{"formula": "GaAs", "sg": "P4_2/mnm, No. 136", "xc": "Tersoff (force field)", "remark": "without LO-TO splitting", "highest phonon wavenumber at q = 0 (without LO–TO splitting) [cm-1]": 404, "measured": "GaAs (F-43m): highest zone-centre phonon = 268.2 cm⁻¹ (far-infrared ellipsometry)"}
{"formula": "IrZnGa", "sg": "P-62m, No. 189", "xc": "PET-OMat-S (machine-learned potential)", "atomic volume [Å³/atom]": 15.0}
{"formula": "TlAlPAs", "sg": "R3m", "xc": "AM05", "remark": "doubtful: the gap is so narrow that the bands may be crossed or inverted", "theoretical minimum direct band gap [eV]": 0.037}
{"formula": "wurtzite BeO", "sg": "P63mc", "case": "+2% biaxial strain in the (10-10) plane, other dimensions held", "xc": "DFT (PBEsol)", "theoretical minimum direct band gap [eV]": 7.013, "measured": "unstrained BeO (wurtzite, P63mc): band gap = 10.6 eV"}
{"formula": "In5NP2As2", "sg": "R3m, No. 160", "case": "-2.4% biaxial strain in the (0001) plane", "xc": "r2SCAN50", "theoretical electronic band gap [eV]": 1.30}
{"formula": "AuGaO2", "sg": "P6_3/mmc, No. 194", "xc": "HSE12s", "theoretical electronic band gap [eV]": 1.34}
{"formula": "Ga2AlPAs2", "sg": "Cm, No. 8", "xc": "DFT (PBEsol)", "conduction-band effective mass [m0]": 0.09}
{"formula": "chalcopyrite AgAlS2", "sg": "I-42d, No. 122", "case": "+2% uniaxial strain along [001]", "xc": "PET-OMAD-S (machine-learned potential)", "atomic volume [Å³/atom]": 20.8, "measured": "unstrained AgAlS2 (I-42d): volume = 20.80 Å³/atom (diffraction)"}
{"formula": "MgPt5", "sg": "Cmmm, No. 65", "xc": "mBEEF", "density of states within about 0.2 eV of the Fermi energy [states/eV per atom]": 0.746}
{"formula": "Ca3GaO", "sg": "Pm-3m", "case": "+0.8% biaxial strain in the (001) plane", "xc": "DFT-LDA", "theoretical electronic band gap [eV]": 0.00}
{"formula": "Mg2H2O3", "sg": "P-3m1, No. 164", "case": "-3% uniaxial strain along [11-20]", "xc": "rVV10", "E(ε) − E(0) [meV/atom]": 4.954, "uniaxial stress (tension positive) [GPa]": -5.955}
{"formula": "CaTiPt2Al", "sg": "I-4m2, No. 119", "xc": "MACE-MPA-0 (machine-learned potential)", "enthalpy of formation [eV atom⁻¹]": -0.96}